DFT results

CuP2 (P21/c), Zn substituting for Cu, 1 in 8 by LAK -> calculated widest gap near the Fermi level 1.101 eV, calculated gap between filled and empty levels 0.000 eV; vs expt.: undoped CuP2 (P21/c): band gap = 1.51 eV (optical absorption edge at room temperature)
GeSi2 (P3m1), As substituting for Si (next to 4 Si), 1 in 16 by r²SCAN (remark: doubtful) -> calculated widest gap near the Fermi level 0.289 eV
CsKBr2 (R-3m) by HSE06@PBE -> calculated widest gap near the Fermi level 5.329 eV, calculated gap between filled and empty levels 5.329 eV
monoclinic HfO2 (P21/c), Si substituting for Hf, 1 in 8 by HSE06@PBE -> calculated widest gap near the Fermi level 6.087 eV, calculated gap between filled and empty levels 6.087 eV; vs expt.: undoped HfO2 (monoclinic, P21/c): band gap = 6.0 eV (approximate)
HgZnTe2 (P6_3mc), P substitutional on Te (P(Te)) (next to 1 Hg and 3 Zn), 25% P-doped by PBE+D3 -> calculated widest gap near the Fermi level 0.351 eV, calculated gap between filled and empty levels 0.000 eV
Cd3SSe2 (Cm), neutral Se vacancy defect (Vac(Se)) (site 3 of 4), 36-atom host supercell by vdW-DF -> calculated widest gap near the Fermi level 1.531 eV, calculated gap between filled and empty levels 1.531 eV
Ga4Se3S (P3m1), Pb substitutional on Ga (Pb(Ga)) (site 3 of 4), 1 of 16 replaced by PBE+D3(BJ) (remark: doubtful) -> calculated widest gap near the Fermi level 0.221 eV
Zn6S5Se (Cm) by HSE06@PBE -> calculated widest gap near the Fermi level 2.789 eV, calculated gap between filled and empty levels 2.789 eV
Mg4SeTe3 (P-4m2) by HSE06@PBE -> calculated widest gap near the Fermi level 3.073 eV, calculated gap between filled and empty levels 3.073 eV
MoSeS (P-3m1), Sb substituting for S (site 1 of 2), 1 in 12 by GFN1-xTB (tight binding) -> calculated widest gap near the Fermi level 0.459 eV, calculated gap between filled and empty levels 0.000 eV; vs expt.: MoSeS (P3m1): band gap = 1.96 eV (film, 1 layer, 13 K, scanning tunnelling spectroscopy)
Ta2O5 (Cmmm) by r²SCAN -> calculated widest gap near the Fermi level 2.637 eV, calculated gap between filled and empty levels 2.637 eV; vs expt.: Ta2O5 (Amm2): band gap = 4.0 eV (powder, diffuse reflectance)
GaAl6PAs6 (P1) by HSE06@PBE -> calculated widest gap near the Fermi level 2.079 eV, calculated gap between filled and empty levels 2.079 eV
HfZrTi2O8 (Cmm2), neutral Zr-on-Ti antisite (Zr(Ti)) (site 2 of 2), 24-atom host supercell by PBE -> calculated widest gap near the Fermi level 2.417 eV, calculated gap between filled and empty levels 2.417 eV
Y3In2Al2GaN8 (Cm), Ca substituting for Y (site 3 of 3), 1 in 6 by PBE -> calculated widest gap near the Fermi level 1.472 eV, calculated gap between filled and empty levels 0.000 eV
Nb2O5, 2D form by HSE06 -> calculated widest gap near the Fermi level 4.348 eV, calculated gap between filled and empty levels 4.348 eV
InGaZnO4 (R3m), neutral In vacancy defect (Vac(In)), 28-atom host supercell by PBE+D3 -> calculated widest gap near the Fermi level 1.495 eV, calculated gap between filled and empty levels 0.000 eV; vs expt.: undoped InGaZnO4 (phase not stated): band gap = 3.4 eV